DFT results

rock salt UN | MS2 | net magnetic moment: 0.6 μB/atom
Ba3Gd2P4S16 (Pbcn) | BEEF-vdW (remark: in its own antiferromagnetic order) | net magnetic moment: 0.0 μB/atom
LuFe2O4 (R-3m) | rev-vdW-DF2 (remark: in its own antiferromagnetic order) | net magnetic moment: 0.0 μB/atom; vs observed: saturation moment per atom 0.4143 μB (charge-ordered layered rhombohedral-derived, magnetisation)
perovskite YTiO<sub>3</sub> | r2SCAN0 | net magnetic moment: 0.2 μB/atom; vs observed: saturation moment per atom 0.168 μB (orthorhombic GdFeO3-type perovskite, single crystal, 5 K, SQUID magnetometry)
ZrIr (Pm-3m) | vdW-DF2 | net magnetic moment: 0.0 μB/atom
ureyite (NaCrSi<sub>2</sub>O<sub>6</sub>) | RPBE | net magnetic moment: 0.3 μB/atom
C15 ZrCo2 (Fd-3m) | r2SCAN+D3 | net magnetic moment: 0.7 μB/atom
EuTiO3 (Pm-3m) | BLYP (remark: in its own antiferromagnetic order) | net magnetic moment: 0.0 μB/atom; vs observed: EuTiO3 (perovskite, slightly tetragonal at low temperature, I4/mcm): saturation moment per atom 1.346 μB (powder, SQUID magnetometry)
K2EuGeSe5 (P21/c) | r2SCAN0 | net magnetic moment: 0.8 μB/atom
rhombohedral TiF<sub>3</sub> | PBE0 | net magnetic moment: 0.2 μB/atom
lawrencite (FeCl2) (R-3m) | HSE06 (remark: in its own antiferromagnetic order) | net magnetic moment: 0.0 μB/atom; vs observed: saturation moment per atom 1.467 μB (single crystal, in a saturating field, 4.2 K, saturation magnetisation above the metamagnetic transition)
rhombohedral Ni<sub>3</sub>S<sub>2</sub> | PBEsol | net magnetic moment: 0.0 μB/atom